rock-salt CdS [Fm-3m, no. 225]
functional: mBEEF
mean atomic volume: 20.7 Å³ per atom
experiment: CdS (F-43m): volume = 24.81 Å³/atom (diffraction)

ordered Sn0.1875Ge0.4375Si0.375 [R3m, no. 160]
functional: MACE-MPA-0 (machine-learned potential)
remark: without LO-TO splitting
highest phonon wavenumber at q = 0 (without LO–TO splitting): 391 1/cm

CrN [P6_3/mmc, no. 194], -1% uniaxial strain parallel to [1-100]
functional: r2SCAN
near-Fermi-level density of states (DOS, window half-width ≈ 0.2 eV): 0.668 states/eV per atom
energy relative to the unstrained structure: 1.586 meV atom⁻¹
uniaxial stress σ (positive in tension): -5.848 GPa

MnTe [P4/nmm]
functional: r2SCAN-L
remark: not the ground state
near-Fermi-level density of states (DOS, window half-width ≈ 0.2 eV): 1.225 states/eV per atom
spin polarisation near the Fermi level: -42.83 %
highest spin magnetic moment among all atomic sites: 2.416 Bohr magnetons
experiment: MnTe (P63/mmc): ordered moment = 4.35 μB (single crystal, for Mn, single-crystal neutron diffraction at 90 K)